Computed values

Formula	Space group	Case	Functional	Remark	Result	observed
Mo₂Te₃S	-	freestanding sheet, biaxial strain ε_∥ = +4.8%	Stillinger-Weber (force field)	without LO-TO splitting	highest-frequency Γ mode without LO–TO splitting 444 cm⁻¹	-
Pd₂GeSi	P2₁, #4	-	PBE	-	density of states N(E) averaged over approximately E_F ± 0.2 eV 0.308 states/eV per atom	-
rutile HfO2	P42/mnm	+3% biaxial strain in the (001) plane	PBE	-	(001) out-of-plane strain -1.639 %	-
HfNiSi	F-43m	-3% biaxial strain in the (001) plane	PBE0	-	computed smallest valence-to-conduction band gap at the same k-point 2.020 eV	-
magnesium selenate	Cmcm, #63	-	PBE	-	lowest zone-center optical phonon frequency (negative if imaginary) 113.1 cm⁻¹	-
GeSi3	P21/m	-	PBE	-	computed smallest valence-to-conduction band gap at the same k-point 0.303 eV	-
KMnTa2O7	Pmc21	-	PBE+U	-	computed lowest unoccupied minus highest occupied band energy on the Brillouin-zone sampling grid (can exceed the band gap, 0 if smaller than 0.1 eV) 0.46 eV	-
GaAlSb₂	P3m1, #156	-	PBE	-	average volume per atom 30.1 Å³/atom	-
Ta₅N₆	P6₃/mcm, #193	(101̄0) biaxial strain, ε = +1.5%	PBEsol	-	c-axis lattice parameter 10.51 angstrom; density 13.42 g/cm³; average nearest-neighbor distance ⟨d_NN⟩ 2.145 angstrom; smallest first-neighbour distance of nitrogen 2.130 angstrom; first-shell N bond distance (max.) 2.202 angstrom; (101̄0) out-of-plane strain -0.951 %	unstrained Ta5N6 (hexagonal, P63/mcm): a = 5.213, c = 10.426 Å
K₃Cl₂Br	P3̄m1, #164	(0001) biaxial strain, ε = -1%	SCAN	-	conduction-band effective mass 0.39 m0	-
ScInO₃	R32, #155	ε_[11̄00] = -0.5%, uniaxial	PBEsol	-	average transverse strain 0.178 %	-
Cd3P2	Ia-3	-	RPBE	doubtful: it includes the strain energy of another functional's geometry	formation energy from the elements -0.07 eV atom⁻¹	Cd3P2 (P42/nmc): formation enthalpy -100.9 kJ/mol (298 K)
zirconium(IV) silicate	P2₁, #4	at the lattice parameters of ZrTiO₄	LDA	-	reciprocal of the direction-averaged inverse hole effective mass 1.751 m0	-
yttrium monoaluminate	P3m1, #156	-	LDA	-	conduction-band effective mass 0.38 m0	-
CuAu-ordered GaInSb2	P-4m2	-	PBEsol	-	density 5.651 g/cm³; average nearest-neighbor distance ⟨d_NN⟩ 2.704 angstrom; lattice parameter a 4.459 angstrom; c-axis lattice parameter 6.328 angstrom; ⟨d_NN⟩ (In site, 4-fold coordination) 2.797 angstrom	-
LaCrGe₃	P6₃/mmc, #194	(0001) in-plane biaxial strain of -3%, no out-of-plane cell relaxation	r2SCAN+rVV10	-	density of states N(E) averaged over approximately E_F ± 0.2 eV 0.368 states/eV per atom; DOS spin polarization near E_F 27.25 %; largest single-site spin moment (m_max) 2.262 μ_B	unstrained LaCrGe3 (hexagonal BaNiO3-type, P63/mmc): ordered moment 1.25 μB (for Cr)